Calculated properties

At the r²SCAN level, Pb on the Bi site in AgBiSTe [P4/nmm, No. 129] (1 in 8) shows a unit-cell parameter a of 4.643 angstrom, a unit-cell edge length c of 9.727 angstrom, an average distance from the impurity site to the 4 nearest atoms of 2.907 angstrom and a ΔV_atom/V_atom of 1.386 %. According to HSE, Cs6Li9S2Br13 [Cm, No. 8] (close pair) has a unit-cell parameter a of 15.48 angstrom, a unit cell dimension b of 13.44 angstrom, a unit-cell edge length c of 10.03 angstrom and a minimum S–S separation of 2.129 angstrom. At the r²SCAN level, MgCd5Te6 [P2, No. 3] shows a unit-cell parameter a of 6.567 angstrom, a unit cell dimension b of 6.567 angstrom and a unit-cell edge length c of 10.29 angstrom. According to r²SCAN, HfNiGe [F-43m, No. 216] has a unit-cell parameter a of 5.819 angstrom, a D_calc of 10.45 g/cm³, an average nearest-neighbor distance ⟨dNN⟩ of 2.520 angstrom and a shortest interatomic distance of 2.520 angstrom. At the r²SCAN level, Co on the Pd site (next to 6 Hg and 3 La) in LaPdHg [P31m, No. 157] (1 in 9) shows a unit-cell parameter a of 7.811 angstrom, a unit-cell edge length c of 4.034 angstrom, an average distance from the impurity site to the 9 nearest atoms of 2.910 angstrom and a ΔV_atom/V_atom of -0.401 %. At the r²SCAN level, W on the Cd site in cadmium indate [I4_1/amd, No. 141] (1 in 4) shows a unit-cell parameter a of 6.531 angstrom, a unit-cell edge length c of 9.276 angstrom, an average distance from the impurity site to the 4 nearest atoms of 1.956 angstrom and a ΔV_atom/V_atom of 1.621 %. According to r²SCAN, NbRhSi [Pnma, No. 62] has a unit-cell parameter a of 6.412 angstrom, a unit cell dimension b of 3.747 angstrom and a unit-cell edge length c of 7.308 angstrom. Experimentally, it has a = 6.376, b = 3.743, c = 7.283 Å (diffraction, on the paper's own axes). According to r²SCAN, P on the Ge site (site 1 of 5) in Ge13Si [R3, No. 146] (3.85% P) has a unit-cell parameter a of 10.60 angstrom, a unit-cell edge length c of 9.779 angstrom, an average distance from the impurity site to the 4 nearest atoms of 2.412 angstrom and a ΔV_atom/V_atom of 0.198 %. According to r²SCAN, HfTaNb [I4mm, No. 107] has a unit-cell parameter a of 3.380 angstrom, a unit-cell edge length c of 10.21 angstrom, a D_calc of 12.88 g/cm³, an average nearest-neighbor distance ⟨dNN⟩ of 2.851 angstrom and a shortest interatomic distance of 2.771 angstrom. At the r²SCAN level, Ta4AlRh11 [I4/mmm, No. 139] shows a unit-cell parameter a of 7.837 angstrom and a unit-cell edge length c of 7.548 angstrom. At the r²SCAN level, Mg3WRh4 [I4/mmm, No. 139] shows a unit-cell parameter a of 4.357 angstrom and a unit-cell edge length c of 12.40 angstrom. According to r²SCAN, Au substituting for Ni in HfPt2Ni [P4/mmm] (12.5% Au) has a unit-cell parameter a of 3.955 angstrom, a unit-cell edge length c of 3.901 angstrom, an average distance from the impurity site to the 12 nearest atoms of 2.836 angstrom and a ΔV_atom/V_atom of 1.523 %. At the r²SCAN level, ordered AlAs0.75Sb0.25 [Amm2, No. 38] shows a unit-cell parameter a of 4.106 angstrom, a unit cell dimension b of 16.39 angstrom and a unit-cell edge length c of 11.61 angstrom. According to r²SCAN, germanium disulfide [Fdd2, No. 43] has a unit-cell parameter a of 11.19 angstrom, a unit cell dimension b of 22.71 angstrom and a unit-cell edge length c of 7.919 angstrom. In the lab, it shows a = 11.66, b = 22.34, c = 6.86 Å (diffraction, on the paper's own axes). At the r²SCAN level, Ca on the K site in K2H6SnO6 [R-3, No. 148] (1 in 8) shows a unit-cell parameter a of 6.590 angstrom, a unit-cell edge length c of 12.54 angstrom, an average distance from the impurity site to the 12 nearest atoms of 2.637 angstrom and a ΔV_atom/V_atom of 0.539 %. According to r2SCAN+rVV10, Bi on the Se site (next to 1 Mo and 2 W) in W2TiMoSe8 [Pmm2, No. 25] (1 in 16) has a unit-cell parameter a of 3.326 angstrom, a unit cell dimension b of 13.16 angstrom, a unit-cell edge length c of 5.839 angstrom, an average distance from the impurity site to the 3 nearest atoms of 2.889 angstrom and a ΔV_atom/V_atom of 1.645 %. According to r²SCAN, V4C2Si [Cmcm, No. 63] has a unit-cell parameter a of 3.037 angstrom, a unit cell dimension b of 9.732 angstrom and a unit-cell edge length c of 10.29 angstrom. According to GGA-PBEsol, Fe3Sn [P6_3/mmc, No. 194] has a unit-cell parameter a of 5.353 angstrom and a unit-cell edge length c of 4.255 angstrom. In the lab, it shows a = 5.458, c = 4.361 Å (Ni3Sn type (D0_19), X-ray diffraction). According to r²SCAN, Sc3ZrO [Cm, No. 8] has a unit-cell parameter a of 10.32 angstrom, a unit cell dimension b of 6.464 angstrom and a unit-cell edge length c of 5.750 angstrom. At the r²SCAN level, SrMg3Ag2 [P6/mmm] shows a unit-cell parameter a of 6.047 angstrom and a unit-cell edge length c of 4.579 angstrom. At the r²SCAN level, BaPt4B4 [I4/m, No. 87] shows a unit-cell parameter a of 8.498 angstrom and a unit-cell edge length c of 3.535 angstrom. At the r²SCAN level, Hg2SnSiAs4 [I-4, No. 82] shows a unit-cell parameter a of 6.034 angstrom and a unit-cell edge length c of 11.54 angstrom. At the r²SCAN level, titanium trialuminide [I4/mmm, No. 139] shows a unit-cell parameter a of 3.853 angstrom and a unit-cell edge length c of 33.61 angstrom. At the r²SCAN level, Al on the In site (4-fold site) in TlSe-type indium monotelluride (1 in 16) shows a unit-cell parameter a of 8.606 angstrom, a unit-cell edge length c of 7.161 angstrom, an average distance from the impurity site to the 4 nearest atoms of 2.660 angstrom and a ΔV_atom/V_atom of -0.714 %.